GGA-PBEsol predicts that germanium(IV) oxide (GeO2) [Ima2] (+2% uniaxial strain along [100], other dimensions held) has a static relative permittivity of 4.5. Measurements on unstrained GeO2 (P42/mnm) find a static permittivity of 14.5 (single crystal, in the basal plane, infrared reflectance).
GGA-PBEsol predicts that In2Ga5P7 [I-4m2] has a bulk modulus B of 79 GPa.